Calculated properties

La2 N1 Sn1 (R-3m)
functional: GGA-PBEsol
remark: without LO-TO splitting
highest Γ-point phonon frequency: 304 cm^-1

Mg3 N4 Sn1 Sr1 (Cm)
functional: SevenNet-0 (machine-learned potential)
remark: without LO-TO splitting
highest Γ-point phonon frequency: 622 cm^-1

As5 Ga6 In1 Sb2 (Imm2), under biaxial strain of +2% in the (001) plane
functional: GGA-PBEsol
remark: without LO-TO splitting
highest Γ-point phonon frequency: 250 cm^-1

La2 O6 Pb1 Sn1 (R-3)
functional: DFT-LDA
remark: without LO-TO splitting
highest Γ-point phonon frequency: 608 cm^-1

ordered ZnS0.25Se0.75 (P3m1)
functional: GGA-PBEsol
remark: without LO-TO splitting
highest Γ-point phonon frequency: 314 cm^-1

Bi1 Pb2 Sr1 (P4/mmm), under biaxial strain of +0.8% in the (110) plane
functional: PET-OMat-S (machine-learned potential)
remark: without LO-TO splitting
highest Γ-point phonon frequency: 113 cm^-1

Cs1 Cu1 S1 (Cmcm)
functional: GGA-PBEsol
remark: without LO-TO splitting
highest Γ-point phonon frequency: 423 cm^-1

Ba1 Ga2 Ni3 (P6/mmm)
functional: r2SCAN meta-GGA
remark: without LO-TO splitting
highest Γ-point phonon frequency: 252 cm^-1

Al2 As1 Bi4 Ga3 (Imm2)
functional: PET-OMat-S (machine-learned potential)
remark: without LO-TO splitting
highest Γ-point phonon frequency: 294 cm^-1

Cd1 Mg1 S1 Te1 (P3m1)
functional: HSE06 hybrid DFT
remark: without LO-TO splitting
highest Γ-point phonon frequency: 344 cm^-1

Ge4 Si1 Sn1 (P3m1)
functional: PET-OMAD-S (machine-learned potential)
remark: without LO-TO splitting
highest Γ-point phonon frequency: 370 cm^-1

ZnAl2Se4 (I-42m), +1% biaxial strain in the (110) plane
functional: HSE06 hybrid DFT
remark: without LO-TO splitting
highest Γ-point phonon frequency: 409 cm^-1

Cd1 Cl2 O2 Pb1 Sr1 (Cm)
functional: GGA-PBEsol
remark: without LO-TO splitting
highest Γ-point phonon frequency: 533 cm^-1

isoferroplatinum (FePt3), under biaxial strain of -1.6% in the (001) plane
functional: GGA-PBEsol
remark: not the ground state; without LO-TO splitting
highest Γ-point phonon frequency: 205 cm^-1

In1 Ru2 Zr1 (Fm-3m)
functional: GGA-PBEsol
remark: without LO-TO splitting
highest Γ-point phonon frequency: 189 cm^-1

potassium cyanide (Pmmn), shear strain of +6.75% between the [001] and [100] directions
functional: GGA-PBEsol
remark: without LO-TO splitting
highest Γ-point phonon frequency: 2095 cm^-1

WMo2 (Fd-3m), on the lattice of WCr2
functional: HSE06 hybrid DFT
remark: without LO-TO splitting
highest Γ-point phonon frequency: 556 cm^-1

ordered GaAs0.75Sb0.25 (Amm2)
functional: GGA-PBEsol
remark: without LO-TO splitting
highest Γ-point phonon frequency: 257 cm^-1

perovskite strontium ferrate(IV), under biaxial strain of +1.5% in the (110) plane
functional: SevenNet-0 (machine-learned potential)
remark: without LO-TO splitting
highest Γ-point phonon frequency: 467 cm^-1
lab value: unstrained SrFeO3 (cubic perovskite, Pm-3m): highest zone-centre phonon 559 cm⁻¹ (300 K, far-infrared ellipsometry)

Ag2 Y1 Zn2 (I4/mmm)
functional: r2SCAN meta-GGA
remark: without LO-TO splitting
highest Γ-point phonon frequency: 230 cm^-1

Cs1 Se2 V1 (C2/c)
functional: PET-OMat-S (machine-learned potential)
remark: without LO-TO splitting
highest Γ-point phonon frequency: 341 cm^-1

Cd1 Hg1 Mg2 Se4 (I-4)
functional: HSE06 hybrid DFT
remark: without LO-TO splitting
highest Γ-point phonon frequency: 287 cm^-1

Ge2 Ir1 La1 Si1 (I4mm)
functional: MACE-MPA-0 (machine-learned potential)
remark: without LO-TO splitting
highest Γ-point phonon frequency: 358 cm^-1

Ir1 Li1 Pb1 Zr1 (F-43m)
functional: PET-OMat-S (machine-learned potential)
remark: without LO-TO splitting
highest Γ-point phonon frequency: 338 cm^-1